Computed values

Q: What does vdW-DF-C09 give for Ag2Cu (I4/mcm, tetragonal)?
A: The volume per atom is 15.4 Å3/atom.

Q: What does r2SCAN+rVV10 give for Ti3Cu4 (I4/mmm, tetragonal)?
A: The volume per atom is 13.6 Å3/atom.
Experiment gives it a volume of 13.86 Å³/atom (diffraction).